MnPSe3 [R-3]
functional: HSE06+D3
remark: D3 may have made this false
lattice parameter a: 6.289 Å
c-axis length: 19.415 Å
experiment: a = 6.38, c = 20.023 Å (295 K, powder X-ray diffraction)

K2NiF4-type O4RuSr2
functional: LDA
elastic constant C33: 288 GPa
elastic constant C44: 67.3 GPa
elastic constant C66: 63.4 GPa
experiment: C33 257.2 GPa (tetragonal layered perovskite, single crystal, 4 K, resonant ultrasound spectroscopy), C44 65.7 GPa (300 K, resonant ultrasound spectroscopy), C66 61.2 GPa (300 K, resonant ultrasound spectroscopy)

CrGe2LiO6 [P21/c]
functional: AM05
spin contribution to the Cr magnetic moment: 2.29 Bohr magnetons
experiment: ordered moment 2.33 μB (monoclinic pyroxene, low-temperature, powder, for Cr, neutron diffraction)

Pb5Ge3O11 [P3]
functional: HSE06
lattice parameter a: 10.373 Å
c-axis length: 10.827 Å
experiment: a = 10.19, c = 10.624 Å (diffraction)

MoPt2-type Pt2V
functional: LAK
enthalpy of formation: -0.6 eV per atom
experiment: formation enthalpy -111.6 kJ/mol, or -0.3856 eV/atom (direct synthesis calorimetry at 1473 K)

beta-NaFeO2-type GaLiS2
functional: r²SCAN0
lattice parameter a: 6.526 Å
lattice parameter b: 7.864 Å
c-axis length: 6.215 Å
experiment: a = 6.513, b = 7.863, c = 6.218 Å (orthorhombic Pna21, single crystal, X-ray diffraction, on the paper's own axes)

tetragonal Cr5Si3
functional: revPBE
spin contribution to the Cr magnetic moment: 0.00 Bohr magnetons
spin contribution to the Si magnetic moment: 0.00 Bohr magnetons

Ba4LiO12Ta3 [P63mc]
functional: r²SCAN0
remark: of the electrons alone, at long wavelengths
RI: 1.99
birefringence δ: 0.0560

B6Sr [Pm-3m]
functional: PBE0
calculated minimum direct band gap: 1.08 eV
experiment: band gap 1.0 eV (cubic hexaboride (CaB6 type), 20 K, ARPES)

Eu [Im-3m]
functional: HSE06
orientation-averaged shear modulus G: 9.25 GPa
E_iso: 22.2 GPa
polycrystalline Poisson's ratio ν: 0.201
experiment: Eu (bcc, Im-3m): shear modulus 7.9 GPa (300 K), Young's modulus 18.2 GPa, Poisson's ratio 0.152

L12 AlNi3
functional: rev-vdW-DF2
magnetic moment: 0.2 μ_B/atom
experiment: saturation moment per atom 0.0575 μB (L12)

Bi4Ge3O12 [I-43d]
functional: HSE06
enthalpy of formation: -1.5 eV per atom

face-centered cubic Al
functional: r²SCAN
longitudinal acoustic velocity (vL): 7.36 km/s
vT: 3.95 km/s
Debye temperature TD: 523 K
experiment: longitudinal speed of sound 6374 m/s (293 K), transverse speed of sound 3143 m/s (direct shear wave propagation), Debye temperature 428 K (fcc)

Er [P63/mmc]
functional: LAK
orientation-averaged shear modulus G: 32.8 GPa
E_iso: 79.6 GPa
polycrystalline Poisson's ratio ν: 0.215
elastic constant C11: 91.7 GPa
elastic constant C12: 33.5 GPa
elastic constant C13: 16.2 GPa
experiment: shear modulus 29.6 GPa (low reliability), Young's modulus 73.1 GPa (polycrystal, 298 K), Poisson's ratio 0.237 (hcp, 300 K), C11 86.34 GPa (hexagonal, single crystal, 298 K), C12 30.5 GPa (hcp, single crystal, 298 K), C13 22.7 GPa (hcp, single crystal, 298 K, adiabatic)

perovskite CoF3Rb
functional: optB86b-vdW
spin contribution to the Co magnetic moment: 2.49 Bohr magnetons
experiment: CoF3Rb (phase not stated): ordered moment 3 μB (for Co, 4.2 K)

CdS4Tm2 thiospinel
functional: optB88-vdW
lattice parameter a: 11.142 Å
experiment: a = 11.085 Å (spinel)